Simulation summary

Q: What does r²SCAN give for Ga2Ho (space group Fd-3m)?
A: The volume per atom is 19.6 Å³/atom.
Measurements on Ga2Ho (P6/mmm) find a volume of 20.51 Å³/atom (diffraction).

Q: What does PBEsol give for TiMnFePt (space group Pmmm)?
A: The volume per atom is 13.3 Å³/atom.

Q: What does rev-vdW-DF2 give for cubic perovskite GaLaO3?
A: The volume per atom is 11.8 Å³/atom.
As measured, GaLaO3 (Pnma) has a volume of 11.78 Å³/atom (diffraction).

Task: estimate the HSE06+D3 result for AlGaTe2 (space group Cm) (-3% biaxial strain in the (001) plane).
Answer: volume per atom 29.9 Å³/atom

Q: What does PBEsol give for Cr2Na2O7 (space group C2/m)?
A: The volume per atom is 14.9 Å³/atom.
Measurements on Cr2Na2O7 (P-1) find a volume of 14.51 Å³/atom (diffraction).

Q: What does PBEsol give for HoSH (space group P-6m2)?
A: The volume per atom is 14.2 Å³/atom.

Q: What does r²SCAN-L give for rutile TaO2 (space group P42/mnm) (-1.2% biaxial strain in the (110) plane)?
A: The volume per atom is 11.6 Å³/atom.
In the lab, unstrained TaO2 (I41/a) shows a volume of 11.31 Å³/atom (diffraction).

Task: estimate the PBEsol result for Ga8RuU2 (space group P4/mmm) (remark: not the ground state).
Answer: volume per atom 17.8 Å³/atom
Measurements on Ga8RuU2 (P4/mmm) find a volume of 18.53 Å³/atom (diffraction).